{"compound": "polar orthorhombic (Pca21) HfO2 with Ce on 6.25% of the cation sites", "system": "(001) film at 0% biaxial strain, one quasi-random Hf30Ce2O64 cell, uniform polarization reversal with the polar and spacer layers swapping roles", "method": "HSE06 on r²SCAN+rVV10 geometries", "calculated E_gap (at the transition state) [eV]": 4.24}
{"compound": "a-InGaZnO4 obtained at a quenching rate of 270 K ps⁻¹", "system": "O atom (bonded to 2 Ga and 1 Zn; 3.63 Å from the defect) at an O vacancy holding one H (charge -1; as H on metal; the missing O was bonded to 2 In, 1 Ga and 1 Zn; nearest metals In at 1.9 Å, Ga at 1.9 Å, Zn at 2.0 Å, In at 2.7 Å and Ga at 3.6 Å)", "method": "r2SCAN", "remark": "such values missed their lab check; a learned potential made the glass; it may ionize in a larger cell; metals trap two of the electrons, and in HSE06 such forms are almost never as stable as charge +1", "electric quadrupole coupling constant C_Q of the O-17 nucleus [MHz]": 4.71, "electric-field-gradient (EFG) asymmetry η": 0.45}
{"compound": "zinc-blende gallium arsenide", "system": "Al interstitial defect, in the q = +1 charge state", "method": "HSE06 (partly with r²SCAN force constants) + T-matrix", "remark": "not checked against measurements; the defect's scattering is probably a little low; a weak resonance can come from the cell's size", "phonon-scattering resonance frequency f_res [THz]": 3.8}
{"compound": "3C-SiC", "space_group": "F-43m", "system": "As on Si's site, charge +1, no free-carrier scattering, 1e20 defects/cm³", "method": "r²SCAN + T-matrix and Boltzmann transport", "remark": "this method missed its lab check on dopants that give free carriers; the defect's scattering is probably a little low", "mean phonon-defect scattering rate at 2 THz (force-constant perturbation only) [ns⁻¹]": 0.0027, "mean phonon-defect scattering rate at 3 THz (force-constant perturbation only) [ns⁻¹]": 0.019, "mean phonon-defect scattering rate at 4 THz (force-constant perturbation only) [ns⁻¹]": 0.075, "mean phonon-defect scattering rate at 6 THz (force-constant perturbation only) [ns⁻¹]": 0.44, "mean phonon-defect scattering rate at 8 THz (force-constant perturbation only) [ns⁻¹]": 1.9, "mean phonon-defect scattering rate at 12 THz (force-constant perturbation only) [ns⁻¹]": 4.3}
{"compound": "gas-phase reaction TiCl(NMe2)3 → TiCl(NMe2)2 + NMe2", "method": "a collision-limit estimate on CCSD(T)//PBE0-D3(BJ)", "remark": "not checked against measurements", "log10(k∞,max/s⁻¹) at 200 °C": -18.2, "log10(k∞,max/s⁻¹) at 300 °C": -11.5, "log10(k∞,max/s⁻¹) at 400 °C": -6.7}
{"compound": "clean Si(100)-p(2×2) with buckled dimers", "system": "Si atom (in H2ISi; bonded to 2 H and I, and to Si of the surface) of reacted SiH2I2 (split into H2ISi (on Si) and I (on Si)), areal coverage of 0.85 per square nanometer", "method": "r²SCAN on r²SCAN+rVV10 geometries", "remark": "other products may be lower; less sure, as electrons probably drifted into a level that the hole pulls down", "Bader charge of Si with the core hole (hole charge included) [e]": 0.51, "Bader electrons gained by the adsorbate upon core-hole creation (overestimates the charge transfer)": 0.71}
{"compound": "amorphous ternary oxide containing gallium and zinc in a mole ratio of 5 to 1", "system": "O atom (bonded to 3 Ga; 3.68 Å from the defect) at interstitial H (charge -1; as a hydroxyl; nearest metals Ga at 2.4 Å, Ga at 2.6 Å, Ga at 2.6 Å, Ga at 2.8 Å and Zn at 2.8 Å)", "method": "r2SCAN", "remark": "such values missed their lab check; a learned potential made the glass; it may ionize in a larger cell; metals trap two of the electrons, and in HSE06 such forms are almost never as stable as charge +1; includes a lasting rearrangement of the glass", "electric quadrupole coupling constant C_Q of the O-17 nucleus [MHz]": 6.02, "electric-field-gradient (EFG) asymmetry η": 0.22}
{"compound": "gaseous RuF5", "system": "name: ruthenium pentafluoride", "method": "ωB97M-V//ωB97X-D3(BJ)", "Ru 4d contribution to the hole orbital after ionisation without geometry relaxation [%]": 51, "F 2p contribution to the hole orbital after ionisation without geometry relaxation [%]": 47, "r_rms of the orbital vacated on vertical ionisation [Å]": 1.4}
{"compound": "Al(CH3CH(CH2)CH3)I adsorbed on Al-terminated θ-CuAl2(001)", "method": "rev-vdW-DF2", "total net Bader charge summed over the adsorbate atoms [e]": 0.07, "ΔΦ upon adsorption (1 adsorbate per 1.46 nm²) [eV]": 0.10, "highest-frequency harmonic mode of the adsorbate [cm^-1]": 3001}
{"compound": "Ti vacancy in a stack of monoclinic HfO2(010) between TiN(001) electrodes with 3.7 more O per nm²", "system": "N = 9.4×10¹³ cm⁻², inside the electrode at 4.2 Å from interface 1, first shell of 6 N", "method": "r2SCAN", "remark": "one site in one model", "shortest distance between N atoms across the vacancy [Å]": 2.96}
{"compound": "the aqueous cleavage of the Si-O bond of Si(C2H5)(OH)2-OSiH3 (a cluster model of a low-k film or a silane's monolayer) by acid hydrolysis with H3O⁺", "system": "3 further explicit waters, etchant at 1 mol/L, associative path", "method": "ωB97M-V/SMD//B3LYP-D4", "remark": "this method missed its lab check; the change with temperature is unreliable; probably too high, as the hydronium must stay beside the bond", "Δ‡G at 80 °C (greatest increase from the reactants or any preceding local minimum) [kJ/mol]": 102.4, "log10 of the Eyring rate constant per bond (s⁻¹) at 80 °C and 1 M etchant": -2.3, "Δ‡G at 160 °C (greatest increase from the reactants or any preceding local minimum) [kJ/mol]": 118.9, "log10 of the Eyring rate constant per bond (s⁻¹) at 160 °C and 1 M etchant": -1.4}
{"compound": "Mo(110)-(2×1) with 0.5 ML of O in threefold hollow sites", "system": "surface Mo atom (bonded to 10 Mo, and to O and N of the adsorbate; 1.1 Å below the adsorbate-free surface's top heavy atom; Mo-Mo 2.63 to 3.20 Å, Mo-adsorbate O 2.02 Å, Mo-adsorbate N 2.14 Å) beside intact adsorbed NO, areal coverage of 0.89 per square nanometer", "method": "PBEsol ΔSCF on r²SCAN+rVV10 geometries", "remark": "a bond of the surface opens", "Mo 3d5/2 core-level binding energy (CLBE, Fermi-level reference, aligned to one measured peak) [eV]": 228.06, "Mo 3d5/2 chemical shift referenced to the substrate's own Mo 3d5/2 line [eV]": 0.17}
{"compound": "parallel MoSe2 bilayer whose stacking order changes from AbA BcB to AbA CaC as one layer slides over the other", "system": "strain: +2% biaxial, stacking order: bottom → top, anions: uppercase", "method": "rev-vdW-DF2", "remark": "not checked against measurements; sensitive to the choice of valence shells", "γ_DW (shear, Frenkel-Kontorova) [eV/nm]": 0.891, "tensile domain wall energy (Frenkel-Kontorova model) [eV/nm]": 1.432, "tensile DW width (FK model) [nm]": 5.47}
{"compound": "gaseous GaMe2(NMe2)", "system": "name: (dimethylamido)dimethylgallium", "method": "PBE0-D3(BJ)//ωB97X-D3(BJ)", "remark": "not checked against measurements; the ion is at best metastable", "adiabatic electron affinity [eV]": -0.17, "vertical detachment energy (VDE) of the anion [eV]": 0.62}
{"compound": "isolated system of one neutral gallium atom and one neutral palladium atom", "system": "spin treatment: unrestricted, state: lowest found", "method": "scalar-relativistic CCSD(T)", "remark": "unlike r2SCAN's", "difference between the numbers of majority- and minority-spin electrons at 1 Å": 1}
{"compound": "gas-phase dissociative electron attachment e⁻ + AsH2Me → AsH2⁻ + CH3", "method": "PBE0-D3(BJ)//ωB97X-D3(BJ)", "remark": "not checked against measurements", "thermochemical threshold E_th(0 K) [eV]": 1.46}
{"compound": "SiO2(101) (α-cristobalite, single SiOH: 4.9 nm⁻²)", "system": "surface O atom (bonded to H and Si, and to Al of the adsorbate; donating an H bond to O; 0.1 Å below the adsorbate-free surface's top heavy atom) beside the adsorbed product of the step O-H* + AlEt3 → O-AlEt2* + C2H6, areal coverage of 0.61 per square nanometer", "method": "r²SCAN ΔSCF on r²SCAN+rVV10 geometries", "remark": "its lab check passed, but had no case like this; the product may have lower forms", "O 1s core-level binding energy (CLBE, from the surface's pre-adsorption vacuum level, aligned to one measured peak) [eV]": 539.63, "O 1s chemical shift referenced to the substrate's own O 1s line [eV]": 1.66, "initial-state term of ΔE_B(O 1s) relative to the substrate line [eV]": 1.44, "final-state relaxation term in BE(O 1s) − BE(substrate O 1s) [eV]": 0.22}
{"compound": "gaseous Sb(OEt)2⁻", "system": "singlet, anion of: diethoxoantimony", "method": "ωB97X-D3(BJ)", "zero-point energy [eV]": 3.792}
{"compound": "CNH2 adsorbed on the (010) surface of NiSi with mixed Ni/Si termination (lattice parameters b < a < c)", "method": "optB88-vdW//rev-vdW-DF2", "remark": "the same calculation in rev-vdW-DF2 missed its lab check", "formation energy relative to CH4(g), NH3(g) and H2(g) [eV]": 1.17}
{"compound": "gas-phase reaction OsO3F2⁻ → OsO3F + F⁻", "method": "ωB97M-V//ωB97X-D3(BJ)", "remark": "not checked against measurements", "ΔE_diss(0 K) [eV]": 3.70}
{"compound": "In-Ga-Zn oxide (amorphous, 1:1:2 metal atomic ratio)", "system": "Zn atom (bonded to 4 O at 1.92 to 2.02 Å), quenched, defect-free, sample ID 4", "method": "r²SCAN with semicore states", "remark": "such values missed their lab check; a learned potential made the glass", "nuclear quadrupole coupling constant C_Q of ⁶⁷Zn [MHz]": 23.0}
{"compound": "C2H6 adsorbed on bare Ge(100), with buckled dimers (p(2×2))", "system": "coverage 0.78 per nm², intact", "method": "r²SCAN+rVV10", "remark": "this method missed its lab check", "adsorption energy E_ads (negative = exothermic) [eV]": -0.28}
{"compound": "amorphous In-Ga-Zn oxide (In:Ga:Zn = 3:1:2)", "system": "O atom (of a hydroxyl; neighbours Zn at 2.01 Å (which has 4 O), Ga at 2.04 Å (5 O), Zn at 2.23 Å (5 O); H at 0.987 Å; 0.99 Å from the defect) at interstitial H (charge +1; as a hydroxyl; nearest metals In at 2.5 Å, Zn at 2.5 Å, Zn at 2.5 Å, Ga at 2.7 Å and Ga at 3.0 Å)", "method": "r2SCAN", "remark": "not checked against measurements; a learned potential made the glass; without the cell's charged background, about 0.2 eV higher per unit of positive charge; with the core hole its sign may differ", "initial-state contribution to the O 1s binding energy shift from the average over O atoms in the defect-free film [eV]": 0.76, "initial-state chemical shift of the O 1s XPS binding energy from the same atom's defect-free value [eV]": 0.98}
{"compound": "CCHCCHC adsorbed on Ru(0001) precovered with 9.8 O per nm²", "system": "1.02 nm² cell", "method": "optB88-vdW//rev-vdW-DF2", "remark": "the same calculation in rev-vdW-DF2 missed its lab check on clean surfaces; the layer rearranges into a higher form than its reference, and a lower one may exist", "formation energy referenced to gas-phase CH4 and H2 [eV]": 7.19, "change in E_ads with respect to the pristine surface (positive = less strongly bound) [eV]": 1.99}
{"compound": "the gas-phase dissociation Rh(EtCp)(C2H4)2⁺ → Rh(EtCp)(C2H4) + C2H4⁺", "method": "ωB97M-V//ωB97X-D3(BJ)", "remark": "not checked against measurements", "ΔE_diss(0 K) [eV]": 5.16}
{"compound": "hydroxylated m-HfO2(-111) with 2.3 terminal and 2.3 bridging OH groups per nm²", "system": "band of the bend of OH bonded to Hf (one mode per cell) at the reacting site before the step O-H* + SiMe2(NMe2)2 → O-SiMe2(NMe2)* + HNMe2, supercell cross-section 1.3 nm²", "method": "r²SCAN+rVV10", "portion of the band attributable to the stated motion [%]": 78}
{"compound": "TiSi2", "space_group": "Cmcm", "system": "randomly placed Si vacancies, 3.0 per 100 lattice sites, or 5% of the Si sites", "method": "r²SCAN on PBEsol geometries", "DOS at E_F [states/(eV atom)]": 0.30}
{"compound": "cubic boron arsenide", "space_group": "F-43m", "system": "As-on-B antisite defect, energetically preferred configuration in each charge state", "method": "r2SCAN", "remark": "not checked against measurements", "ε(2+/+) − E_v [eV]": 0.44, "pressure coefficient of the (+2/+1) transition level relative to the valence band maximum [meV/GPa]": 3, "pressure coefficient of the energy separation from the (+2/+1) level up to the CBM [meV/GPa]": -10}
{"compound": "In-Ga-Zn oxide (amorphous, 2:1:1 metal atomic ratio)", "system": "In atom (bonded to 6 O; 3.20 Å from the defect) at interstitial H (charge -1; as a hydroxyl; nearest metals In at 2.5 Å, Zn at 2.6 Å, Ga at 2.6 Å, In at 2.6 Å and In at 3.0 Å)", "method": "LAK on r²SCAN geometries", "remark": "such values missed their lab check, which had only other elements; a learned potential made the glass; it may ionize in a larger cell; metals trap two of the electrons, and in HSE06 such forms are almost never as stable as charge +1; includes a lasting rearrangement of the glass", "¹¹⁵In quadrupolar coupling constant C_Q [MHz]": -142}
{"compound": "orthorhombic Pd2Zn", "space_group": "Pnma", "system": "lattice parameters b < a < c", "observed": "a = 5.35, b = 4.14, c = 7.65 Å (on the paper's own axes)", "method": "r2SCAN", "a-axis length [Å]": 5.348, "b [Å]": 4.149, "lattice constant c [Å]": 7.749}
{"compound": "In-Ga-Zn oxide (amorphous, 1:4:1 metal atomic ratio)", "system": "metal atom (of those within 4 Å) whose 1s level changes most at interstitial H (charge +1)", "method": "HSE06 ΔSCF on r²SCAN geometries", "remark": "not checked against measurements; a learned potential made the glass; without the cell's charged background, about 0.2 eV higher per unit of positive charge; some sites include a lasting rearrangement of the glass", "Ga 2p core-level shift (CLS) averaged over 7 Ga sites and referenced to the mean Ga binding energy in the defect-free film [eV]": 0.23, "Ga 2p BE shift vs. the defect-free film's Ga mean (lowest of 7 Ga sites) [eV]": -0.07, "Ga 2p binding energy minus its mean over Ga atoms in the defect-free film, highest of 7 sites where the atom in question is Ga [eV]": 0.48}
{"compound": "β-silicon nitride", "space_group": "P63/m", "system": "substitutional B impurity at the Si site, charge 0, spin 1/2, about Cs symmetry, nucleus: N with 3 Si at 1.74 to 1.75 Å, 2.81 Å from the atom with the most spin, mean of 2 alike", "method": "r²SCAN on HSE06 geometries", "¹⁴N quadrupole coupling constant e²qQ/h [MHz]": -1.46, "local spin population from Voronoi analysis [electrons]": 0.092}